Computed values

With PBE, we obtain for a neutral Ge vacancy (site 4 of 4) in Sn2Ge7Si7 (C2) (32-atom cell, from the pure elements) (remark: doubtful: it includes the strain energy of another functional's geometry) a formation energy of 1.72 eV.
Calculations on a neutral vacant Nb site (Va_{Nb}) in CHfNNb (R3m) (supercell size: 28 atoms) with r2SCAN yield an average nearest-neighbor outward relaxation at the defect site of 0.080 Å and a largest displacement of a host atom of 0.132 Å.
With PBE, we obtain for a (001) slab of Co₂Fe₂Ni (C2/m) (slab thickness = 16.4 Å) a vacuum work function of 4.14 eV.
Calculations on a (001) slab of Co (Fm3̄m) (slab thickness = 8.7 Å) with RPBE yield a magnetization M of 1.70 Bohr magnetons per atom.
Calculations on NaKHCl (I-4m2) with RPBE yield a volume of 26.4 Å^3/atom.
Calculations on a (001) slab of B₁₂Zr (Fm3̄m) (slab thickness = 3.7 Å) with PET-OMAD-S (machine-learned potential) yield an E_surf of 3.58 J m-2.
With PBE, we obtain for GeO₈Pb₂Si (C2/m) a volume of 11.7 Å^3/atom.
Calculations on a (001) slab of B1 NSc (slab thickness = 6.8 Å) with PBEsol yield an E_vac − E_CBM of 3.47 eV.
With r2SCAN+rVV10, we obtain for a (101̄0) slab of wurtzite InN (slab thickness = 9.2 Å) a computed energy band gap of 0.46 eV. Measurements on bulk InN (P63mc) find a band gap of 0.7 eV (300 K, direct).
Calculations on the (0001) surface of Ga2Se3 (R-3c) (8.8 Å film) with PBEsol yield a mean nearest-neighbor separation of 2.555 Å, a film thickness measured between the outermost atomic centers of 5.993 Å and a minimum interatomic distance of 2.499 Å.
With PBE, we obtain for a neutral vacant Al site (Va_{Al}) (site 3 of 4) in ordered Ga₀.₂Al₀.₈P (Cm) (supercell size: 30 atoms) (remark: doubtful: the moment doesn't fit the electron count, so bands are partly filled on this k-mesh) a net μ_spin per cell of 0.750 μ_B and a maximum atom-resolved spin moment of 0.231 μ_B.
With PBEsol, we obtain for P substituting for Se (site 4 of 4) in WMo3S4Se4 (P3m1) (25% P) a computed electronic gap between occupied and empty levels of 0.000 eV.
Calculations on a (112̄0) slab of AlGaInP₃ (P3m1) (slab thickness = 4.0 Å) with HSE06@PBE yield an E_vac − E_CBM of 3.42 eV.
With LDA, we obtain for S₃Sb₂ (Pnma) a formation enthalpy of -0.34 eV/atom. When it is measured, the formation enthalpy is -158 kJ/mol, or -0.328 eV/atom (orthorhombic).
Calculations on a (112̄0)-cut slab of AsGaInN (film thickness ~7 Å, plane indexed on the ordered lattice, P replacing the outermost As atoms) with PBEsol yield a mean nearest-neighbor separation of 2.147 Å, a vertical height h between the lowest and highest atoms of 6.589 Å and a nearest-neighbor distance between a substituted site and the rest of the film of 2.497 Å.
With LDA, we obtain for a (001) slab of gamma′-AlCu₃ (slab thickness = 4.6 Å) a vacuum work function of 4.98 eV.
With rev-vdW-DF2, we obtain for GeSb2SeTe3 (R3m) an a of 4.224 Å, a lattice constant c of 40.44 Å, a density of 6.201 g/cm^3, a mean nearest-neighbor separation of 2.935 Å and a mean spacing of neighbouring layers of 13.48 Å.
With PBE, we obtain for a (110) film of InAs (about 9 Å thick, with P for the outermost As) a mean nearest-neighbor separation of 2.599 Å, a vertical height h between the lowest and highest atoms of 6.820 Å and a nearest-neighbor distance between a substituted site and the rest of the film of 2.581 Å.
Calculations on Bi substituting for Cd in CdB2HfO6 (R-3) (1 in 4) with PBEsol yield a computed max. energy gap near EF of 3.601 eV and a computed electronic gap between occupied and empty levels of 0.000 eV.
Calculations on Cd₃O₈Sn₂Zn (Pm) with PBEsol yield a mean Cd–neighbor distance (6 nearest neighbors) of 2.333 Å and a mean Zn–neighbor distance (6 nearest neighbors) of 2.205 Å.
With PBE, we obtain for 3C-SiC (F-43m) a computed energy band gap of 1.35 eV. In the lab, it shows a band gap of 2.4 eV (3C, zincblende, 298 K).
With PBEsol, we obtain for the (10-11) surface of In4Te3 (R-3m) (3.7 Å film) a mean nearest-neighbor separation of 2.922 Å, a film thickness measured between the outermost atomic centers of 3.367 Å and a minimum interatomic distance of 2.915 Å.
With PBE+D3, we obtain for a (110) slab of AuSn₄ (Ccce) (slab thickness = 11.4 Å) (remark: doubtful) a density of states N(E) averaged over approximately EF ± 0.2 eV of 0.446 states/eV per atom.
With r2SCAN, we obtain for a (010) slab of monoclinic HfO₂ (P2₁/c) (slab thickness = 10.3 Å) an E_surf of 2.90 J m-2.
With PBE, we obtain for GeNiPt₅Si₅ (Pm) a formation enthalpy of -0.52 eV/atom.
Calculations on MgZnO2 (P-6m2) with revPBE yield a computed max. energy gap near EF of 1.395 eV and a computed electronic gap between occupied and empty levels of 1.395 eV. Experiment gives MgZnO2 (alloy, P63mc) a band gap of 4.5 eV (film).
With SevenNet-l3i5 (machine-learned potential), we obtain for a (112̄0) slab of ordered Ga₀.₅Al₀.₅As (P3m1) (slab thickness = 16.0 Å) an E_surf of 0.56 J m-2.
Calculations on a Zn dopant on an Al site (Zn_{Al}) in ordered Ga₀.₅Al₀.₅N (I4̄2d) (sublattice concentration 1/8) with PBE (remark: doubtful) yield a net μ_spin per cell of 0.331 μ_B and a maximum atom-resolved spin moment of 0.053 μ_B.
Calculations on LiAgCO3 (P21) with PBE (remark: doubtful: it includes the strain energy of another functional's geometry) yield an alloy formation enthalpy from the P21/m parent compounds Ag₂CO₃ and Li₂CO₃ of 10.83 meV/atom.
With r2SCAN, we obtain for a (001)-cut slab of LaSe (~9 Å thick, outermost La replaced by Lu) a vacuum work function of 2.95 eV.
Calculations on an Al dopant on a Ge site (Al_{Ge}) in tetragonal GeO₂ (sublattice concentration 1/8) with LDA yield a substitution energy E_sub of -1.93 eV.
Calculations on a (001) slab of NiPdSi₂ (P2₁) (slab thickness = 9.3 Å) with PBEsol yield an E_surf of 0.85 J m-2.